DFT results

Within GGA-PBEsol, kalsilite (KAlSiO4) (P63, No. 173) is found to have a mean atomic volume of 14 Å^3/atom. When it is measured, the volume is 14.35 Å³/atom (diffraction).
Cu2PBr (R3m) was studied in SevenNet-l3i5 (machine-learned potential), where its mean atomic volume equals 20 Å^3/atom.
orthorhombic MnIr3 (Cmcm, No. 63) (-1% biaxial strain in the (001) plane) was studied in PET-OMat-S (machine-learned potential), where its mean atomic volume equals 14 Å^3/atom.
Within r²SCAN, monoclinic ordered AgIn0.5Ga0.5O2 (C2/m, No. 12) is found to have a mean atomic volume of 13 Å^3/atom.
Within r2SCAN+rVV10, monoclinic ordered MoS0.75Te1.25 (Cm, No. 8) is found to have a mean atomic volume of 23 Å^3/atom.
Within r²SCAN, cubic KCdF3 (Pm-3m) is found to have a mean atomic volume of 17 Å^3/atom. In experiments on KCdF3 (Pnma), the volume is 16.13 Å³/atom (diffraction).
Within PET-MAD-S 1.6 (machine-learned potential), rhombohedral InGaO3 (R32, No. 155) (+2% biaxial strain in the (0001) plane) is found to have a mean atomic volume of 11 Å^3/atom. As measured, unstrained InGaO3 (P63/mmc) has a volume of 11.42 Å³/atom (diffraction).
Within r²SCAN, NbTiN2 (P4/mmm) is found to have a mean atomic volume of 10 Å^3/atom.
face-centered cubic Pd was studied in GGA-PBE, where its mean atomic volume equals 15 Å^3/atom. In the lab, it shows a volume of 14.71 Å³/atom (diffraction).
Pb2ZrHfO6 (P4/mmm) was studied in GGA-PBEsol, where its mean atomic volume equals 14 Å^3/atom.
Within optB88-vdW, rhombohedral Hf2Ti2C3N (R3m, No. 160) is found to have a mean atomic volume of 11 Å^3/atom.
Within rigid-ion Morse (force field), orthorhombic ZnSiO3 (Imm2, No. 44) (-1.2% biaxial strain in the (100) plane) is found to have a mean atomic volume of 9 Å^3/atom. When unstrained ZnSiO3 (C2/c) is measured, the volume is 11.05 Å³/atom (diffraction).
Within GGA-PBEsol, orthorhombic ordered Hf2.5Zr2.5Pt3 (Amm2, No. 38) (+1% biaxial strain in the (001) plane) is found to have a mean atomic volume of 19 Å^3/atom.
Within optB88-vdW, orthorhombic AuBS2 (Pmc21, No. 26) is found to have a mean atomic volume of 20 Å^3/atom.
cubic Ga4PN3 (P-43m, No. 215) was studied in PET-OMAD-S (machine-learned potential), where its mean atomic volume equals 13 Å^3/atom.
Within SevenNet-0 (machine-learned potential), Y2S2Te (I4/mmm) (at 2 GPa) is found to have a mean atomic volume of 27 Å^3/atom.
Within PET-OMat-S (machine-learned potential), FeSi-type OsSi (P213, No. 198) is found to have a mean atomic volume of 14 Å^3/atom. Measurements on it find a volume of 13.22 Å³/atom (diffraction).
Within EAM (force field), CoFe (P-6m2) is found to have a mean atomic volume of 11 Å^3/atom. Measurements on CoFe (Pm-3m) find a volume of 11.66 Å³/atom (diffraction).
Within GGA-PBEsol, orthorhombic Ga5AlP6 (C222, No. 21) (-1.2% biaxial strain in the (001) plane) is found to have a mean atomic volume of 20 Å^3/atom.
Within GGA-PBE, rock-salt AlN is found to have a mean atomic volume of 8 Å^3/atom. Experiment gives AlN (P63mc) a volume of 10.43 Å³/atom (diffraction).
tetragonal Tl3CoF6 (I4/mmm, No. 139) was studied in PBE+U, where its mean atomic volume equals 19 Å^3/atom.
monoclinic Na3Cr3GeO8 (P2/m, No. 10) (-2% uniaxial strain along [010]) was studied in GGA-PBEsol, where its mean atomic volume equals 11 Å^3/atom.
cubic Mg2Sn was studied in MS2, where its mean atomic volume equals 26 Å^3/atom. Measurements on it find a volume of 25.80 Å³/atom (diffraction).
cubic Mg2Si (Fm-3m, No. 225) was studied in GGA-PBE, where its mean atomic volume equals 21 Å^3/atom. Measurements on Mg2Si (Fm-3m) find a volume of 21.34 Å³/atom (diffraction).